Simulation summary

| Crystal | Space group | System | Functional | Computed band-gap energy [eV] | measured |
|---|---|---|---|---|---|
| Ru₄Ge₃Si | R3 | -2.25% (0001) biaxial strain, out-of-plane dimension fixed | r2SCAN | 0.19 | - |
| Ga₄TeSeS₂ | P3m1 | -2% [11̄00] uniaxial strain | LDA | 0.00 | - |
| ScYSi₂O₇ | C2 | [010], [100] shear strain component = +3.6% | GW (G₀W₀@PBE) | 7.60 | - |
| CoVSi | F4̄3m | +1% biaxial strain parallel to (001) | HSEsol | 1.40 | - |
| GaInAg₂Se₄ | I4̄ | +2.4% (110) biaxial strain, out-of-plane dimension fixed | revPBE+D3 | 0.28 | unstrained AgGa0.5In0.5Se2 (alloy, I-42d): band gap 1.4 eV (optical transmission edge) |
| TiSnO₄ | P3̄m1 | in the GeTiO₄ lattice | HSE03 | 5.21 | - |
| Al₄PtAu | Cccm | - | revPBE | 0.00 | - |
| Na2Se | P63/mmc | - | HSE06 | 1.96 | - |
| β-SiC | - | -1.5% [001] uniaxial strain | GW (G₀W₀@LDA) | 2.06 | unstrained SiC (3C, F-43m): band gap 2.36 eV (298 K) |
| InZnNiAs | P3m1 | - | r2SCAN | 0.00 | - |
| Ti₂SrBaO₆ | Amm2 | - | PBE+U | 2.38 | Ba0.5Sr0.5TiO3 (alloy, Pm-3m): optical gap 3.96 eV (film) |
| rock-salt ScN | - | +2% [001] uniaxial strain | PBEsol | 0.00 | unstrained ScN (Fm-3m): band gap 0.9 eV |
| InGaS3 | R3c | +1.5% biaxial strain in the (0001) plane | PBE0 | 1.81 | unstrained InGaS3 (P61): band gap 2.73 eV (imaging spectroscopic ellipsometry) |
| PbZrSr₂O₆ | Pmm2 | - | PBE | 1.01 | - |
| GaAsP₂Te₆ | R3 | - | PBE0@PBE | 1.16 | - |
| ZnMg₂O₃ | I4/mmm | +0.8% biaxial strain parallel to (001) | PBE0@PBE | 5.04 | - |
| c-ZrO₂ | - | - | WC | 3.39 | band gap 5.8 eV (cubic fluorite, indirect) |
| CaNa₂NI | P4/mmm | -1.5% [100] uniaxial strain | PBE0+D4 | 1.65 | - |
| Ca4SbI5 | I4/mmm | - | HSE06@PBE | 2.65 | - |
| ReTiSi | P6̄2m | +3% [0001] uniaxial strain | LDA | 0.00 | - |
| SrZrO3 | Pnma | - | rSCAN | 4.24 | - |
| Yb2RbTlS2Se2 | R3m | -1.2% biaxial strain in the (0001) plane | PBEsol | 0.00 | - |
| Cd3HgZn2Se6 | Cm | - | LAK | 1.12 | - |
| Cd2SeTe | Pmmn | - | r2SCAN | 0.00 | - |